With DFT-PBEsol, we obtain for ordered Ta0.5Nb0.5N (space group Pm) (uniaxial ε_[100] = +2%, ε⊥ = 0) a density of states within about 0.4 eV of the Fermi level of 0.136 states/eV per atom, an energy relative to the unstrained cell of 7.083 meV/atom and a uniaxial stress, positive in tension of 10.26 GPa. Calculations on cubic Laves phase LaAl2 (space group Fd-3m) with MACE-MPA-0 (machine-learned potential) yield a volume of 22 Å³ per atom. Calculations on ordered ZnS0.6Se0.2Te0.2 (space group Imm2) (ε_biax = -0.5% in the (001) plane) with DFT-HSE06 yield a calculated band gap of 2.1 eV. With DFT-PBEsol, we obtain for strontium gold selenide (SrAu2Se4) (space group I4_1/a) a hole mass (harmonic mean over directions) of 1.159 m_e. Calculations on α-MnSO4 (uniaxial ε_[010] = +2.4%, ε⊥ = 0) with DFT-PBE yield a largest spin moment on one atom of 4.548 μB, an energy relative to the unstrained cell of 1.575 meV/atom and a uniaxial stress, positive in tension of 2.271 GPa. As measured, unstrained MnSO4 (orthorhombic, Cmcm) has an ordered moment of 4.8 μB (for Mn, 4.2 K). Calculations on BiSbO4 (space group Cmmm) (+0.8% uniaxial strain along [010]) with DFT-PBE yield a lattice constant a of 7.197 Å, a lattice constant b of 7.493 Å, a lattice constant c of 3.303 Å, a density of 7.359 g/cm³, a mean distance to the nearest neighbour of 2.074 Å and a shortest distance from Sb to its first shell of neighbours of 1.975 Å. With r2SCAN+rVV10, we obtain for the Co-Pt compound Co3Pt2 (space group C2/m) a density of states within about 0.2 eV of the Fermi level of 0.708 states/eV per atom, a spin polarisation near the Fermi level of -59.57 % and a largest spin moment on one atom of 2.038 μB. Calculations on MoSSe (space group P-6m2) (at 2 GPa) with GW (G0W0@PBE) yield a calculated band gap of 0.9 eV. Measurements on MoSSe (Janus 1H monolayer, P3m1) find an optical gap of 1.75 eV (monolayer, 77 K, photoluminescence). With HSE06@PBE, we obtain for Ge2Si (space group P3m1) a calculated smallest direct gap of 1.139 eV. With Stillinger-Weber (force field), we obtain for ordered CdTe0.75Se0.25 (space group P-43m) (ε_biax = -3% in the (111) plane) (remark: without LO-TO splitting) a highest zone-center phonon frequency of 235 cm⁻¹. With PBE+D3(BJ), we obtain for Cu (space group Fm-3m) (at 5 GPa) a density of states within about 0.2 eV of the Fermi level of 0.289 states/eV per atom and a mean Fermi velocity of 11.12 10⁵ m/s. Calculations on iron chromium oxide (FeCr2O4) (space group Fd-3m) (ε_biax = +2% in the (001) plane) with r2SCAN+rVV10 yield a calculated band gap of 0.0 eV. Experiment gives unstrained FeCr2O4 (Fddd) a band gap of 2.5 eV (single crystal, 10 K, optical conductivity onset from reflectivity). Calculations on ordered Sn0.125Ge0.875 (space group P-43m) with DFT-PBE yield a Poisson's ratio (Hill average) of 0.213, a Vickers hardness (empirical estimate) of 5.823 GPa, a longitudinal speed of sound in a polycrystal of 4.547 km/s, a transverse speed of sound in a polycrystal of 2.745 km/s and an elastic Debye temperature of 307.2 K. With WC, we obtain for HfSiGe2 (space group R3m) (remark: doubtful) a density of states within about 0.2 eV of the Fermi level of 0.314 states/eV per atom. Calculations on NbMoCN (space group P3m1) (+3% uniaxial strain along [1-100]) with DFT-PBEsol yield a density of states within about 0.2 eV of the Fermi level of 0.285 states/eV per atom, an energy relative to the unstrained cell of 11.27 meV/atom and a uniaxial stress, positive in tension of 11.70 GPa. Calculations on lithium silver fluoride (Li4AgF5) (space group C2/m) (ε_biax = +0.75% in the (001) plane) with DFT-PBEsol yield a volume of 10 Å³ per atom. Calculations on CuBiNF (space group R3m) with DFT (LDA) yield a volume of 14 Å³ per atom. With DFT-PBEsol, we obtain for Ga2NP (space group P3m1) (ε_biax = -3.6% in the (0001) plane) a volume of 15 Å³ per atom. With rev-vdW-DF2, we obtain for WSSe (space group P-3m1) (P-3m1 site ordering, fraction of unlike pairs = 10%) a density of 8.470 g/cm³ and a mean distance to the nearest neighbour of 2.462 Å. Calculations on SrCoC2O6 (space group C2/m) with PBE+U yield a lattice constant a of 8.672 Å, a lattice constant b of 4.983 Å, a lattice constant c of 6.243 Å and a β of the conventional cell of 116.8 °. With DFT (LDA), we obtain for AlB2Sb3 (space group P-6m2) a density of states within about 0.4 eV of the Fermi level of 0.320 states/eV per atom. With GLLB-SC, we obtain for ordered Mg0.75Cd0.25S (space group P-43m) (ε_biax = -3% in the (111) plane) a calculated smallest direct gap of 4.783 eV. With revPBE, we obtain for ordered Ta0.5Nb0.5Fe2In (space group R-3m) (+2.4% biaxial (0001) strain at constant perpendicular cell length) an energy relative to the unstrained cell of 22.52 meV/atom and a mean in-plane stress, positive in tension of 9.332 GPa. Calculations on lead titanium manganese oxide (Pb2TiMnO6) (space group P4/mmm) with DFT-PBE yield a density of states within about 0.2 eV of the Fermi level of 0.125 states/eV per atom, a spin polarisation near the Fermi level of 93.00 % and a largest spin moment on one atom of 2.642 μB. With optB86b-vdW, we obtain for a sheet of TaMoS4 a density of states within about 0.2 eV of the Fermi level of 0.452 states/eV per atom. Calculations on W3SnS6Se2 (space group Pm) with optB88-vdW yield a volume of 21 Å³ per atom. Calculations on cubic perovskite KCdF3 (at 6 GPa) with DFT-PBEsol yield a volume of 16 Å³ per atom. Experimentally, KCdF3 (Pnma) at ambient pressure has a volume of 16.13 Å³/atom (diffraction). With DFT-r2SCAN, we obtain for copper selenide (CuSe) (space group F-43m) (remark: without LO-TO splitting) a highest zone-center phonon frequency of 208 cm⁻¹. In the lab, CuSe (hexagonal CuSe, P63/mmc) shows a highest zone-centre phonon of 262 cm⁻¹ (powder, micro-Raman spectroscopy). With PET-OMAD-S (machine-learned potential), we obtain for ordered AlP0.5As0.5 (space group Pmm2) a volume of 22 Å³ per atom. With rSCAN, we obtain for HfPd2Te4Se2 (space group P3m1) (-1.6% biaxial strain in the (0001) plane) a density of states within about 0.2 eV of the Fermi level of 0.456 states/eV per atom. With DFT (LDA), we obtain for ordered ZnS0.75Se0.25 (space group P3m1) (uniaxial ε_[0001] = +2%, ε⊥ = 0) a calculated band gap of 1.4 eV. Calculations on SiO2 (space group P1) with PBE+D4 yield a calculated smallest direct gap of 5.650 eV. In the lab, SiO2 (P42/mnm) shows an optical gap of 8.75 eV (single crystal, 290 K, optical absorption threshold).